Calculated properties

Within r2SCAN+rVV10, TiCuNiAl (F4̄3m) is found to have a density of electronic states g(E) within roughly 0.4 eV on either side of the Fermi level of 0.489 states/eV per atom.
Within DFT (PBEsol), HfTa₂SiGe (Pmc2₁) is found to have a bulk elastic modulus of 192 GPa.
The neutral Al vacancy (VAl) in Ti₂Al (P6̄2m) (simulation box of 36 atoms) was studied in r2SCAN meta-GGA, where its average outward relaxation of the first-neighbor shell around the defect equals -0.006 Å and its largest displacement of a host atom equals 0.064 Å.
Within PET-MAD-S 1.6 (machine-learned potential), ZrNb₂Mo₂ (Cmcm) is found to have an isotropic shear modulus μ (Hill approximation) of 39.60 GPa, a Young's modulus E in the Hill approximation of 108.0 GPa, a ν_H of 0.364, a longitudinal sound velocity v_l (polycrystalline) of 4.635 km s⁻¹, a transverse acoustic velocity v_T in polycrystalline form of 2.143 km s⁻¹ and a θ_D from elastic constants of 273.9 K.
Within DFT-LDA, Ta-site In (InTa) in Sr₂ZrTaO₆ (P1̄) (1 out of 4) is found to have a density of electronic states g(E) within roughly 0.4 eV on either side of the Fermi level of 0.142 states/eV per atom.
Cs2Ga2P2O (C2/m) was studied in OFR2, where its hole effective mass (harmonic mean over directions) equals 1.718 m₀.
Within DFT (PBEsol), Co₅Si (P4/mmm) is found to have a bulk elastic modulus of 239 GPa.
Within DFT-LDA, YSc2Ni3 (P4/mmm) is found to have a density of electronic states g(E) within roughly 0.2 eV on either side of the Fermi level of 0.699 states/eV per atom.
Within r2SCAN meta-GGA, TiNbMo₂Al₁₂ (I4/mmm) is found to have a cell length a of 5.378 Å and a c lattice constant of 16.85 Å.
Within HSE06+D3(BJ), neutral interstitial Li (Liᵢ) in ZrTi₂Sn₂S₁₀ (P3m1) (simulation box of 45 atoms) (remark: doubtful) is found to have a calculated largest gap near E_F of 1.105 eV.
Within r2SCAN meta-GGA, a slab cut parallel to the (112̄0) plane of CTa₂ (about 8 Å thick, with chromium in place of the outermost tantalum) (remark: doubtful) is found to have a workfunction of 4.24 eV.
Sc₃CoAu₂ (P4/mmm) was studied in DFT-LDA (remark: doubtful: it includes the strain energy of another functional's geometry), where its ΔE_f equals -0.69 eV/atom.
Within HISS, Co-site Cu (CuCo) in CoPtNi₂Al₂ (P4mm) (1 out of 4) is found to have a density of electronic states g(E) within roughly 0.4 eV on either side of the Fermi level of 0.285 states/eV per atom, a near-E_F spin polarization of -1.50 %, a net magnetic moment of the simulation cell (spin only) of 6.34 μ_B and a largest single-site spin moment (m_max) of 1.951 μ_B.
Within DFT (PBEsol), CaPtSiGe₂ (I4mm) is found to have a density of electronic states g(E) within roughly 0.4 eV on either side of the Fermi level of 0.309 states/eV per atom.
Within BLYP, neutral interstitial Cu (Cuᵢ) in NiPtF₆ (R3̄) (simulation box of 32 atoms) is found to have a net magnetic moment of the simulation cell (spin only) of 7 μ_B and a largest single-site spin moment (m_max) of 1.594 μ_B.
Within r2SCAN+D3(BJ), F substituting for O (2-fold site) in CuSO3 (C2/m) (1 in 18) is found to have a largest single-site spin moment (m_max) of 0.600 μ_B.
Within SevenNet-l3i5 (machine-learned potential), the (100) surface of CaTiF6 (C2/m) (4.1 Å film) is found to have a surface formation energy of 0.38 J m-2.
Se-site Bi (BiSe) (site 7 of 10) in ZrSnPt₃Se₁₀ (P3m1) (1 out of 30) was studied in rVV10, where its density of electronic states g(E) within roughly 0.4 eV on either side of the Fermi level equals 0.265 states/eV per atom.
LaAuSTe (Pbcm) was studied in HSE06 hybrid DFT, where its calculated largest gap near E_F equals 1.172 eV and its calculated occupied-unoccupied gap equals 1.172 eV.
Within PBEsol+U, Si-site vanadium in Cs₂CoSiO₄ (Cmc2₁) (1 out of 4) is found to have a net magnetic moment of the simulation cell (spin only) of 11 μ_B and a largest single-site spin moment (m_max) of 2.721 μ_B.
the AgZn₂Ga(112̄0) surface (R3m) (7.3 Å thick film) was studied in HSE06 hybrid DFT, where its calculated bandgap energy equals 0.00 eV.
Within DFT (PBEsol), TiTa2W2Mo4 (C2/m) is found to have a θ_D from elastic constants of 377.0 K.
S-site Te (TeS) in BaS₂ (C2/c) (1 out of 16) was studied in HSE06@PBE, where its calculated largest gap near E_F equals 2.329 eV and its calculated occupied-unoccupied gap equals 2.329 eV. In experiments on BaS2 (C2/c), the band gap is 2.72 eV (nanostructure, diffuse reflectance).
In substituting for Zr (next to 1 S and 5 Se) in Hf2Zr2S3Se5 (Pm) (1 in 4) was studied in r2SCAN+D3(BJ), where its calculated largest gap near E_F equals 0.770 eV and its calculated occupied-unoccupied gap equals 0.000 eV.